Computed values

| Crystal | Space group | Case | Functional | Remark | Static dielectric constant ε0 | observed |
|---|---|---|---|---|---|---|
| distrontium stannate | Cmce | - | r2SCAN meta-GGA | - | 17.8 | - |
| orthorhombic MgSiN2 | Pna21 | +2.25% biaxial strain in the (100) plane | DFT (PBEsol) | - | 9.4 | unstrained MgSiN2 (Pna21): static permittivity = 9.5 (powder) |
| F6KLiPd | P312 | - | DFT (PBEsol) | - | 5.0 | - |
| tetragonal calcium wolframate | - | (001) plane strained biaxially by -0.75% | DFT (PBEsol) | - | 11.5 | unstrained CaWO4 (I41/a): static permittivity = 10.7 (powder, microwave permittivity measurement) |
| MgO6SiY2 | R-3 | - | DFT (PBEsol) | - | 28.6 | - |
| Cu4Te4Ti | I-42m | uniaxial [110] strain of +1.5%, laterally clamped | r2SCAN meta-GGA | - | 12.6 | - |
| H2KNa | R3m | - | DFT (PBEsol) | - | 11.5 | - |
| Cs2O2S2W | C2/c | (001) plane strained biaxially by -1.5% | DFT (PBEsol) | - | 6.2 | - |
| Cd2Mg2SeTe3 | R3m | - | r2SCAN meta-GGA | - | 8.7 | - |
| BeO4Zn3 | P-4m2 | - | DFT (PBEsol) | doubtful | 10.0 | - |
| Cl2FNa | P4/mmm | - | r2SCAN meta-GGA | doubtful: two programs disagree under PBEsol | 8.2 | - |
| CuGaC4PN3 | R3m | - | DFT (PBEsol) | - | 3.6 | - |
| CaClO2Sb | P2_1/m | (001) plane strained biaxially by -2% | DFT (PBEsol) | - | 12.0 | - |
| BeMgS4Zn2 | P-42m | - | r2SCAN+D4 | - | 7.8 | - |
| BeCs4Sb2 | R-3m | - | DFT (PBEsol) | - | 8.6 | - |
| CuInS4Si | I-4 | (001) plane strained biaxially by -0.5% | DFT (PBEsol) | - | 10.0 | - |
| Cl2CuK | I-42d | (001) plane strained biaxially by -1.5% | r2SCAN+D4 | - | 7.8 | - |
| HgO2Sr | P6_3/mmc | same cell size and shape as CaHgO2 | r2SCAN+D3(BJ)-ATM | - | 6.4 | - |
| C | Fd-3m | +2.4% uniaxial strain along [111] | DFT (PBEsol) | - | 5.8 | unstrained C (Fd-3m): static permittivity = 5.7 (roughly) |
| BaB2GeO6 | R-3 | -0.75% uniaxial strain along [0001] | r2SCAN meta-GGA | - | 9.7 | - |
| Br4HfI2Rb2 | C2/m | +1.2% strain applied along the [010] axis | DFT (PBEsol) | - | 8.3 | - |
| Li3NaSe2 | P-4m2 | - | DFT (PBEsol) | - | 8.6 | - |
| FMgO4PSr | C2/c | - | DFT (PBEsol) | - | 11.6 | - |
| Br4Cl2InLi2Rb | P-1 | - | DFT (PBEsol) | - | 7.2 | - |